DFT results

When α-CrF4 is calculated with r²SCAN+U+rVV10, the average volume per atom is 12 A^3/atom. Experimentally, CrF4 (C2/c) has a volume of 12.42 Å³/atom (diffraction).